DFT results

B3 Na3 O16 Si5 [P63] by r²SCAN → net magnetic moment 0.00 μB/atom
Cs3LuBr6 [P21/c] by GGA-PBE → density 3.87 g/cm³, cohesive energy 3.33 eV/atom
Cl1 Hf3 N3 Se1 [R-3m] by r2SCAN+rVV10 → formation energy -2.04 eV/atom
Be1 F6 Sn1 [Fm-3m] by r2SCAN+rVV10 → density 3.97 g/cm³, cohesive energy 4.49 eV/atom
Ag2 O1 [R-3m] by GGA-PBE → formation energy 0.08 eV/atom; vs experimental value: Ag2 O1 (Pn-3m): formation enthalpy = -31.05 kJ/mol (298.15 K)
Cs1 Fe1 O2 [I-42d] by r2SCAN+U → lead of parallel spins over the best other order -344 meV per magnetic atom
H6 P2 S1 Se1 [P-1] by r2SCAN+D4 → volume 15.4 Å³/atom
LiCN [R3m] by r²SCAN → volume 12.3 Å³/atom; vs experimental value: LiCN (Pnma): volume = 17.69 Å³/atom (diffraction)
As1 Fe1 K1 [P4/nmm] by GGA-PBE → volume 28.0 Å³/atom
As1 Ca1 Rb1 [P4/nmm] by r2SCANh → formation energy -1.06 eV/atom
F1 Li1 Ra1 S1 [P4/nmm] by r²SCAN → density 5.55 g/cm³, energy above competing phases 37 meV/atom, cohesive energy 4.40 eV/atom
H2 Na1 P1 [I-4] by r²SCAN → shear modulus 2 GPa, Young's modulus 6 GPa